First-principles data

zircon-type VLuO4
functional: r2SCAN+D3(BJ)
calculated widest gap near the Fermi level: 3.332 eV
calculated gap between filled and empty levels: 3.332 eV
experimental value: band gap = 3.76 eV (optical absorption)

Mg5Hf3 in P4/mmm, (110) surface, 8.8 Å film
functional: HSEsol
density of states within about 0.2 eV of the Fermi level: 0.541 states/eV per atom

Ba2Fe2OS2F2 in I4/mmm, neutral O vacancy, 36-atom cell, from the pure elements
functional: DFT-r2SCAN
formation energy: 4.00 eV

Cd3Mg2SeTe4 in R3m
functional: TASK
calculated band gap: 1.85 eV

AlCuNiPt in Pmmm, neutral hydrogen in an interstitial position, 32-site supercell
functional: SOGGA11
density of states within about 0.4 eV of the Fermi level: 0.283 states/eV per atom

Rh14FeCr in P4/mmm, neutral missing rhodium atom (site 2 of 5), 32-site supercell
functional: r2SCAN+rVV10
remark: doubtful
net spin moment of the cell: 8.46 μB

HgCu2SiTe2S2 in Fmm2
functional: AM05
remark: doubtful: it includes the strain energy of another functional's geometry
formation energy: -0.16 eV/atom

ScSe2 in P-1, sheet, 3 layers
functional: HSE06+D3
calculated smallest direct gap: 2.602 eV
hole mass (harmonic mean over directions): 1.174 m_e

Si3Ge2Sn in I-4m2, (100)-oriented surface, H-terminated 6.0 Å slab
functional: HISS
calculated smallest direct gap: 1.893 eV

In2GaAlN4 in P-42m, neutral Al-on-In antisite, 32-atom cell, from the pure elements
functional: vdW-DF-C09
remark: doubtful: it includes the strain energy of another functional's geometry
formation energy: -3.09 eV

Pd6MnHf in P63/mmc
functional: PET-OMat-S (machine-learned potential)
shear modulus (Hill average): 58.01 GPa
Young's modulus (Hill average): 157.7 GPa
elastic constant C11: 238.7 GPa
elastic constant C12: 160.2 GPa
elastic constant C13: 139.3 GPa
elastic constant C33: 330.2 GPa

InAu4Sc2Mg in R-3m, (11-20)-oriented surface, d_slab = 9.4 Å
functional: DFT-r2SCAN
mean distance to the nearest neighbour: 2.815 Å
distance between the film's outermost nuclei: 7.323 Å
shortest distance between two atoms: 2.753 Å

MnAg8Cu2 in C2/m
functional: DFT-HSE06
remark: doubtful: it includes the strain energy of another functional's geometry
formation energy: 0.05 eV/atom

paramelaconite (Cu4O3)
functional: BEEF-vdW
density of states within about 0.4 eV of the Fermi level: 0.414 states/eV per atom
spin polarisation near the Fermi level: 8.91 %
largest spin moment on one atom: 0.306 μB
experimental value: ordered moment = 0.46 μB (single crystal, for Cu, single-crystal neutron diffraction)

SrCaGe in P-62m, (10-10) surface, 13.9 Å film
functional: DFT-HSE06
remark: doubtful: it includes the strain energy of another functional's geometry
surface energy: 0.69 J/m2

Ti2NbGe2 in P4/mbm, (100) surface, 6.8 Å film
functional: BEEF-vdW
work function: 4.25 eV

Zn3HgS3Se in R3m
functional: PET-MAD-S 1.6+D3(BJ) (machine-learned potential)
shear modulus (Hill average): 25.87 GPa
Young's modulus (Hill average): 68.88 GPa
elastic constant C11: 104.8 GPa
elastic constant C12: 48.02 GPa
elastic constant C13: 44.62 GPa
elastic constant C33: 130.4 GPa

Sn2Pt9Co in P4/mmm
functional: BEEF-vdW
remark: not the ground state
density of states within about 0.4 eV of the Fermi level: 0.805 states/eV per atom
spin polarisation near the Fermi level: -29.85 %
largest spin moment on one atom: 2.210 μB

Tl2MnBr4Cl2 in I4/mmm
functional: DFT (LDA)
volume: 24.9 Å³/atom

Pt5Fe in P4/mmm, (110)-oriented surface, d_slab = 7.7 Å
functional: DFT-PBEsol
spin polarisation near the Fermi level: -6.62 %
largest spin moment on one atom: 3.201 μB

Zn2AuMg in I4/mmm, (100)-oriented surface, d_slab = 8.1 Å
functional: DFT-PBEsol
work function: 4.10 eV

HgCu2SiS4 in Pmn21, substitutional niobium impurity at the silicon site, site fraction 1/4
functional: r2SCAN+rVV10
remark: doubtful: it includes the strain energy of another functional's geometry
substitution energy: 0.03 eV

In2NiPd in Fm-3m
functional: MACE-MPA-0 (machine-learned potential)
shear modulus (Hill average): 27.31 GPa
Young's modulus (Hill average): 75.99 GPa
elastic constant C11: 132.3 GPa
elastic constant C12: 108.2 GPa
elastic constant C44: 46.76 GPa
Poisson's ratio (Hill average): 0.391

Ta2Sr2O7 in C2/m, (110)-oriented surface, d_slab = 11.2 Å
functional: DFT-PBEsol
ionization potential: 6.07 eV

ordered In0.4Al0.6P in Cm, neutral missing aluminum atom (site 2 of 3), 30-site supercell
functional: PBE0
remark: doubtful: the moment doesn't fit the electron count, so bands are partly filled on this k-mesh
calculated widest gap near the Fermi level: 1.308 eV
calculated gap between filled and empty levels: 0.000 eV
net spin moment of the cell: 2 μB
largest spin moment on one atom: 0.271 μB

Y2C2Se in P-1
functional: DFT (LDA)
density of states within about 0.4 eV of the Fermi level: 0.293 states/eV per atom

δ′-NbN, substitutional copper impurity at the niobium site, site fraction 1/18
functional: DFT-PBEsol
density of states within about 0.4 eV of the Fermi level: 0.264 states/eV per atom

Cu2RhMg3 in P-3m1
functional: DFT-r2SCAN
lattice constant a: 4.387 Å
lattice constant c: 5.397 Å

Cu6InO8Cl in Fm-3m
functional: PBEsol+DMFT
largest lasting moment of a d shell in the paramagnet: 0.430 μB
largest instantaneous moment of a d shell: 0.895 μB

Cu2BaSb2Se6 in P-1, neutral missing selenium atom (next to 1 Cu and 2 Sb), 33 atoms per supercell, pure elements as reference
functional: DFT-PBEsol
formation energy: 1.11 eV

AgCsS3 in C2/c, (001)-oriented surface, d_slab = 10.3 Å
functional: SCAN+rVV10
electron affinity: 2.94 eV

ordered In0.5Ga0.5Te in P-3m1, freestanding sheet, 1L
functional: DFT (LDA)
remark: doubtful
electron affinity: 4.37 eV